First-principles data

Compound	Space group	System	Functional	Remark	Result	lab value
SrCaAu4O8	I-4, #82	neutral O vacancy (V_{O}) (site 2 of 2), simulation box of 28 atoms	TPSS	-	calculated largest gap near EF 1.260 eV; calculated HOMO-LUMO energy gap ΔEHL 1.260 eV	-
Hf2GeSiO8	C2, #5	substitutional Zr impurity at the Hf site (Zr_{Hf}) (site 2 of 2), 1 out of 4	PBE	-	calculated largest gap near EF 4.309 eV; calculated HOMO-LUMO energy gap ΔEHL 4.309 eV	-
SnSSe	P3m1, #156	-	LDA	-	calculated largest gap near EF 0.471 eV; calculated HOMO-LUMO energy gap ΔEHL 0.471 eV	SnSSe (alloy, P-3m1): band gap = 1.59 eV (nanostructure, diffuse reflectance)
YN (yttrium mononitride)	P63/mmc, #194	substitutional Si impurity at the N site (Si_{N}), 1 out of 24	HSE03	-	calculated largest gap near EF 0.815 eV; calculated HOMO-LUMO energy gap ΔEHL 0.815 eV; total spin moment ms of the cell 1 μB; maximum atom-resolved spin moment 0.213 μB	undoped YN (Fm-3m): band gap = 1.5 eV
AlBN2	P-4m2	neutral B vacancy, 64-atom cell	HSE06@PBE	-	calculated largest gap near EF 3.049 eV; calculated HOMO-LUMO energy gap ΔEHL 1.112 eV; total spin moment ms of the cell 3 μB; maximum atom-resolved spin moment 0.191 μB	-
Mg4CdSe5	Cm	neutral Se vacancy (site 1 of 5), 30-atom cell	PBE0	-	calculated largest gap near EF 3.214 eV; calculated HOMO-LUMO energy gap ΔEHL 3.214 eV	-
Sr2ZrSnO6	I4/m, #87	-	PBEsol	-	calculated largest gap near EF 4.091 eV; calculated HOMO-LUMO energy gap ΔEHL 4.091 eV	-
Pb2ScTaO6 (lead scandium tantalate)	Amm2, #38	neutral antisite Ta on the Pb sublattice (Ta_{Pb}), simulation box of 30 atoms	r2SCAN	doubtful: the moment doesn't fit the electron count, so bands are partly filled on this k-mesh	calculated largest gap near EF 1.444 eV; calculated HOMO-LUMO energy gap ΔEHL 0.000 eV	-
Al2PAs	P3m1	neutral As vacancy, 36-atom cell	LDA	-	calculated largest gap near EF 0.912 eV; calculated HOMO-LUMO energy gap ΔEHL 0.000 eV	-
MgZn7O8	P3m1, #156	substitutional Fe impurity at the Zn site (Fe_{Zn}) (site 7 of 7), 1 out of 21	PBEsol	doubtful: the moment doesn't fit the electron count, so bands are partly filled on this k-mesh	calculated largest gap near EF 0.641 eV; calculated HOMO-LUMO energy gap ΔEHL 0.000 eV	-
Cs2NaAlCl6	Fm-3m, #225	substitutional Ag impurity at the Na site (Ag_{Na}), 1 out of 4	mBJ	-	calculated largest gap near EF 4.597 eV; calculated HOMO-LUMO energy gap ΔEHL 4.597 eV	-
ilmenite-type LiAsO3	R-3	F substituting for O, 1 in 24	PBE+D4	-	calculated largest gap near EF 2.137 eV; calculated HOMO-LUMO energy gap ΔEHL 0.491 eV	-
PbBi2TiO6	R3, #146	neutral Li interstitial defect (Li_{i}), simulation box of 30 atoms	rSCAN	-	calculated largest gap near EF 0.827 eV; calculated HOMO-LUMO energy gap ΔEHL 0.520 eV	-
GaAlN2	P-4m2, #115	substitutional O impurity at the N site (O_{N}) (next to 4 Al), doped with 25% oxygen	PBEsol	-	calculated largest gap near EF 1.565 eV; calculated HOMO-LUMO energy gap ΔEHL 0.000 eV	-
LuScSi2O7	C2, #5	substitutional Ga impurity at the Si site (Ga_{Si}), 1 out of 8	HSEsol	-	calculated largest gap near EF 5.692 eV; calculated HOMO-LUMO energy gap ΔEHL 0.437 eV; total spin moment ms of the cell 1 μB; maximum atom-resolved spin moment 0.539 μB	-
Ga4Se3S	P3m1, #156	neutral Se vacancy (V_{Se}) (site 1 of 3), simulation box of 32 atoms	HSE06@PBE	-	calculated largest gap near EF 0.802 eV; calculated HOMO-LUMO energy gap ΔEHL 0.802 eV	-
AlP (aluminium phosphide)	Imm2, #44	neutral Cu interstitial defect (Cu_{i}), 32-atom supercell at +0.8% (110) epitaxial strain	PBE+D3	-	calculated largest gap near EF 1.452 eV; calculated HOMO-LUMO energy gap ΔEHL 0.000 eV	undoped AlP (zincblende, F-43m): band gap = 2.43 eV (300 K, indirect)
HfSnO4	Cmmm, #65	subjected to -0.8% equibiaxial strain parallel to (010), a {110} plane of the underlying tetragonal lattice	PBE	-	calculated largest gap near EF 2.569 eV; calculated HOMO-LUMO energy gap ΔEHL 2.569 eV	-
CdP2 (cadmium diphosphide)	I4122, #98	substitutional Cu impurity at the Cd site (Cu_{Cd}), 1 out of 8	PBEsol	-	calculated largest gap near EF 0.612 eV; calculated HOMO-LUMO energy gap ΔEHL 0.000 eV	undoped CdP2 (phase not stated): band gap = 2.02 eV
Cd4Se3Te	P3m1, #156	neutral Te vacancy (V_{Te}), simulation box of 32 atoms	PBE	-	calculated largest gap near EF 0.613 eV; calculated HOMO-LUMO energy gap ΔEHL 0.613 eV	-
MgCdZn2O4	Pm, #6	neutral antisite Cd on the Mg sublattice (Cd_{Mg}), simulation box of 32 atoms	HSE06@PBE	-	calculated largest gap near EF 2.182 eV; calculated HOMO-LUMO energy gap ΔEHL 2.182 eV	-
GeSi7	R3m	-	LAK	-	calculated largest gap near EF 1.098 eV; calculated HOMO-LUMO energy gap ΔEHL 1.098 eV	-
WMoS2Se2	P-6m2, #187	-	PBE	-	calculated largest gap near EF 0.925 eV; calculated HOMO-LUMO energy gap ΔEHL 0.925 eV	WMoS2Se2 (alloy, P63/mmc): optical gap = 1.74 eV (nanostructure, UV-Vis absorbance)
Mo2Te3S	Cm	-	r2SCAN+rVV10	-	calculated largest gap near EF 0.734 eV; calculated HOMO-LUMO energy gap ΔEHL 0.734 eV	-
CaFCl	P4/nmm	neutral Cl interstitial, under +0.75% of biaxial strain in the (001) plane, 24-atom cell	PBEsol+D3	-	calculated largest gap near EF 2.474 eV; calculated HOMO-LUMO energy gap ΔEHL 0.000 eV	-
Na2Be3S4	P-6m2	neutral S vacancy (3-fold site), 27-atom cell	PBEsol+D3(BJ)	-	calculated largest gap near EF 1.736 eV; calculated HOMO-LUMO energy gap ΔEHL 1.736 eV	-
Ca4Te3Se	Pm-3m, #221	neutral Se vacancy (V_{Se}), simulation box of 32 atoms	revPBE	doubtful: a missing or small moment may come from starting with too little spin, or none	calculated largest gap near EF 1.948 eV	-
Rb2O6IBr	R3m, #160	-	HSEsol	-	calculated largest gap near EF 4.362 eV; calculated HOMO-LUMO energy gap ΔEHL 4.362 eV	-
BiSbSe3	-	neutral Se vacancy (V_{Se}) (next to 3 Bi and 3 Sb) in a sheet, simulation box of 35 atoms	HSEsol	-	calculated largest gap near EF 1.158 eV; calculated HOMO-LUMO energy gap ΔEHL 1.158 eV	-
GeSi3O8	P2/m, #10	-	PBEsol	-	calculated largest gap near EF 3.839 eV; calculated HOMO-LUMO energy gap ΔEHL 3.839 eV	-
BaSrZrGeO6	F-43m	-	LDA	-	calculated largest gap near EF 4.059 eV; calculated HOMO-LUMO energy gap ΔEHL 4.059 eV	-
rhombohedral aluminium carbide	-	neutral Al self-interstitial (Al_{i}), simulation box of 28 atoms	LDA	-	calculated largest gap near EF 0.669 eV; calculated HOMO-LUMO energy gap ΔEHL 0.000 eV	undoped Al4C3 (R-3m): band gap = 3.0 eV (approximate value)